Computed values

TiMoCu2 (Imm2, No. 44) by WC => density of states within about 0.2 eV of the Fermi energy 1.141 states/eV per atom, Fermi-surface average of v_F 1.850 10⁵ m/s
ordered Ta0.5Nb0.5P (Pmm2, No. 25), (010) biaxial strain, ε = -0.75% by HSE06 => calculated band-gap energy 0.00 eV
hexagonal CdTe by HSE06 => cell volume per atom 35.4 Å³ per atom; vs measured: CdTe (F-43m): volume 34.01 Å³/atom (diffraction)
CuAgIn (Cc) by PET-OMat-S (machine-learned potential) => K_0 76 GPa
CaLa2ZrO6 (R3, No. 146) by HSE06 => electron effective mass 0.73 m0
AlS (Pnnm, No. 58) by PBEsol => ε_s 9.0
ordered Na0.5Li0.5AuPbTe2 (P2, No. 3), under uniaxial strain of -2% in the [100] direction by WC => calculated band-gap energy 0.69 eV
ordered Sn0.25Ge0.75Pb2 (P3m1, No. 156) by HISS+SOC => cell volume per atom 35.3 Å³ per atom